With r2SCAN+D3(BJ), we obtain for ordered Zr0.5Ti0.5Se2 (P2/m) (+1.2% (100) biaxial strain) a cell parameter a of 6.043 Å, a cell parameter along the b axis of 3.715 Å, a c-axis lattice parameter of 6.437 Å, a D_calc of 5.229 g/cm³, a ⟨dNN⟩ of 2.599 Å and a distance from zirconium to the closest atom in its first coordination shell of 2.677 Å.
Calculations on In4Cl3Br (P4/mmm) (at 3 GPa) with DFT-PBEsol yield a cell parameter a of 3.675 Å, a c-axis lattice parameter of 14.58 Å, a D_calc of 5.444 g/cm³, a ⟨dNN⟩ of 3.161 Å, a distance from indium to the closest atom in its first coordination shell of 3.147 Å and a largest In–ligand distance in the first coordination shell of 3.900 Å.
Calculations on Hf3ZrTi2N6 (Pm) (+1.5% biaxial strain in the (001) plane) with DFT-PBE yield a cell parameter a of 5.554 Å, a cell parameter along the b axis of 3.204 Å, a c-axis lattice parameter of 7.641 Å, a D_calc of 9.848 g/cm³, a ⟨dNN⟩ of 2.207 Å and a distance from titanium to the closest atom in its first coordination shell of 2.174 Å.
Calculations on AgAlCu (Imm2) (+2% [001] uniaxial strain) with DFT-PBE yield a cell parameter a of 3.135 Å, a cell parameter along the b axis of 3.135 Å, a c-axis lattice parameter of 9.061 Å, a D_calc of 7.398 g/cm³, a ⟨dNN⟩ of 2.620 Å and a distance from copper to the closest atom in its first coordination shell of 2.556 Å.
With DFT-PBEsol, we obtain for Fe7Pt8Ni (Cmmm) (-2% biaxial strain in the (001) plane) a cell parameter a of 10.53 Å, a cell parameter along the b axis of 14.50 Å, a c-axis lattice parameter of 2.723 Å, a D_calc of 16.06 g/cm³, a ⟨dNN⟩ of 2.617 Å and a distance from platinum to the closest atom in its first coordination shell of 2.613 Å.
Calculations on a 2D sheet of Pt2S2Se4Ti (-2% uniaxial strain along the shortest lattice vector) with DFT-r2SCAN yield a cell parameter a of 3.534 Å, a cell parameter along the b axis of 18.36 Å, a ⟨dNN⟩ of 2.435 Å, an out-of-plane distance between the outermost atoms of 3.168 Å, a distance from selenium to the closest atom in its first coordination shell of 2.471 Å and a largest Se–ligand distance in the first coordination shell of 2.667 Å.
With DFT-PBE, we obtain for zinc oxide a cell parameter a of 3.287 Å, a c-axis lattice parameter of 5.306 Å, a D_calc of 5.445 g/cm³, a ⟨dNN⟩ of 2.003 Å, a distance from zinc to the closest atom in its first coordination shell of 2.003 Å and a largest Zn–ligand distance in the first coordination shell of 2.011 Å. As measured, it has a = 3.25, c = 5.21 Å and a density of 5.61 g/cm³ (zincite).
With DFT-r2SCAN, we obtain for GaLiMo2O8 (P-1) (-1.2% (010) biaxial strain) a cell parameter a of 6.640 Å, a D_calc of 4.288 g/cm³, a ⟨dNN⟩ of 1.798 Å, a distance from lithium to the closest atom in its first coordination shell of 1.951 Å and a largest Li–ligand distance in the first coordination shell of 2.203 Å. When GaLiMo2O8 (P-1) is measured, a = 6.723, b = 7.098, c = 7.258 Å (single crystal, 293 K, single-crystal diffraction, on the paper's own axes). When unstrained GaLiMo2O8 (phase not stated) is measured, the density is 4.13 g/cm³ (single crystal).
With DFT-r2SCAN, we obtain for fcc cesium (remark: doubtful) a cell parameter a of 7.890 Å and a shortest interatomic distance involving Cs of 5.579 Å.
Calculations on ordered Sc0.5Al0.5N (P4/mmm) with DFT-PBEsol yield a cell parameter a of 3.034 Å, a c-axis lattice parameter of 4.310 Å, a D_calc of 4.182 g/cm³ and a ⟨dNN⟩ of 2.146 Å.
Calculations on AlAsGaN (Pmm2) (-3% [001] uniaxial strain) with DFT-PBEsol yield a cell parameter a of 3.553 Å, a cell parameter along the b axis of 3.651 Å, a c-axis lattice parameter of 4.898 Å, a D_calc of 4.852 g/cm³, a ⟨dNN⟩ of 2.090 Å and a distance from arsenic to the closest atom in its first coordination shell of 2.352 Å.
With PBE+D3(BJ), we obtain for MoS3SeW (P3m1) a cell parameter a of 3.183 Å, a c-axis lattice parameter of 12.26 Å, a D_calc of 7.022 g/cm³, a ⟨dNN⟩ of 2.426 Å, a distance from selenium to the closest atom in its first coordination shell of 2.525 Å and a largest Se–ligand distance in the first coordination shell of 2.525 Å.
With DFT-PBEsol, we obtain for GeO6Si2 (C222) (+2.4% (100) biaxial strain) a cell parameter a of 5.023 Å, a cell parameter along the b axis of 9.266 Å, a c-axis lattice parameter of 5.805 Å, a D_calc of 2.763 g/cm³, a ⟨dNN⟩ of 1.638 Å and a distance from germanium to the closest atom in its first coordination shell of 1.741 Å.
Calculations on AuGaTe2 (P3m1) with DFT-PBE yield a cell parameter a of 4.528 Å, a c-axis lattice parameter of 7.250 Å, a D_calc of 6.733 g/cm³ and a ⟨dNN⟩ of 2.708 Å.
With DFT-PBE, we obtain for FeMnPd6 (Fm-3m) a cell parameter a of 7.811 Å, a D_calc of 10.44 g/cm³ and a ⟨dNN⟩ of 2.762 Å.
With DFT-PBE, we obtain for Al2Ga2O8Sn (C2/m) (+2% [001] uniaxial strain) a cell parameter a of 12.02 Å, a cell parameter along the b axis of 3.055 Å, a c-axis lattice parameter of 9.800 Å, a D_calc of 4.920 g/cm³, a ⟨dNN⟩ of 1.896 Å and a distance from tin to the closest atom in its first coordination shell of 2.060 Å.